We ran DFT (r2SCAN) on V(In)⁰ in In₄GaNAs₄ in I4̄ (vs. pure elements, 30 atoms/cell) and found that its defect formation enthalpy ΔHf is 4.25 eV.
When Sn substituting for Al (site 2 of 3) in La2Au3AgAl4 in C222 (1 in 12) is calculated with BEEF-vdW (remark: doubtful: it includes the strain energy of another functional's geometry), the ΔE_sub is 0.40 eV.
When TiNbSb in P4/nmm is calculated with DFT (PBEsol), the lowest zone-center optical phonon frequency (negative if imaginary) is 102.2 cm^-1.
We ran hybrid DFT (HSE06) on the (010) facet of InGa₃PSb₃ in P1 (t_film = 6.4 Å) and found that its calculated Eg^dir is 0.895 eV.
When Sr₂TcO₄ in I4/mmm is calculated with DFT (PBEsol), the V/N is 13.4 Å3/atom.
We ran hybrid DFT (HSE06) on the (100) facet of CuBiS₂ in Fdd2 (t_film = 3.8 Å) and found that its calculated Eg^dir is 2.236 eV. Measurements on bulk CuBiS2 (Pnma) find a band gap of 1.65 eV (approximate value).
We ran DFT (PBEsol) on the (100) surface of Ti2Co in I4/mcm (8.7 Å film) and found that its N(E) within ~0.2 eV of EF is 1.307 states/eV per atom.
We ran hybrid DFT (HSE06) on Cl(S) (site 6 of 7) in GeSb₄S₇ in P2₁/m (sublattice concentration 1/28) (remark: doubtful: it includes the strain energy of another functional's geometry) and found that its ΔE_sub is 0.33 eV.
When the (0001) facet of Au₇In₆Sb₂ in P3̄m1 (t_film = 18.7 Å) is calculated with r²SCAN+SOC, the workfunction is 3.99 eV.
When a substitutional Ti impurity at the I site (site 2 of 4) in AuI4NaO12 in P1, triclinic (1 out of 8) is calculated with DD-RSH-CAM, the calculated largest Eg near the Fermi energy is 3.432 eV, the calculated energy gap between occupied and unoccupied states is 3.432 eV, the net μ_spin per cell is 1 μ_B and the largest atomic spin magnetic moment is 0.332 μ_B. In experiments on undoped AuI4NaO12 (P1), the band gap is 2.6 eV.
When Ta₇Rh₆ in R3̄m is calculated with DFT (r2SCAN), the V/N is 16.0 Å3/atom.
When the (001) surface of Y2Ta2C3 in C2/m (10.9 Å film) is calculated with HSE12s, the N(E) within ~0.2 eV of EF is 0.343 states/eV per atom.